Calculated properties

Calculations on La2NiS4 (I4/mmm) with MACE-MPA-0 (machine-learned potential) yield a volume of 22.7 Å³/atom.

Calculations on ordered Hg₀.₅Zn₀.₅Se (P3m1) with Stillinger-Weber (force field) yield a volume of 25.3 Å³/atom.

With LDA, we obtain for LiZn (Fd-3m) a volume of 13.1 Å³/atom. Experiment gives it a volume of 15.14 Å³/atom (diffraction).

Calculations on GaLiS₂ (I4̄2d) with PBEsol yield a volume of 20.1 Å³/atom. In experiments on GaLiS2 (Pna21), the volume is 20.01 Å³/atom (diffraction).

Calculations on MgZnO2 (P4/mmm) with PBEsol+D3 yield a volume of 9.4 Å³/atom.

Calculations on ordered Cd₀.₆Hg₀.₄Te (I4̄m2) with Stillinger-Weber (force field) yield a volume of 33.9 Å³/atom.

Calculations on N₂NbZr (P6̄m2) with r2SCAN yield a volume of 11.3 Å³/atom.

With PBE, we obtain for ordered YSc₀.₅In₀.₅N₂ (Cm) a volume of 13.6 Å³/atom.

Calculations on rammelsbergite (As₂Ni) (Pnnm) with PBEsol yield a volume of 16.0 Å³/atom. When it is measured, the volume is 16.29 Å³/atom (diffraction).

With SevenNet-0 (machine-learned potential), we obtain for ordered Ba₀.₅Sr₀.₅Zr₀.₅Ti₀.₅O₃ (Pmmm) a volume of 13.9 Å³/atom.

With PBE, we obtain for Pd₃Rb₂Se₄ (Fddd) a volume of 28.7 Å³/atom.

Calculations on GeHf2N4 (Pm) with PBEsol yield a volume of 15.0 Å³/atom.

Calculations on Ba3SiO5 (I4/mcm) with MACE-MPA-0 (machine-learned potential) yield a volume of 17.5 Å³/atom. Measurements on it find a volume of 16.62 Å³/atom (diffraction).

With PBEsol, we obtain for GaIn₃N₆Sc₂ (Cm) a volume of 14.3 Å³/atom.

Calculations on BiSbSeTe₂ (R3m) with PET-OMat-S+D3(BJ) (machine-learned potential) yield a volume of 30.6 Å³/atom.

Calculations on Al₂CaPbSi (P3m1) with PET-OMat-S (machine-learned potential) yield a volume of 24.7 Å³/atom.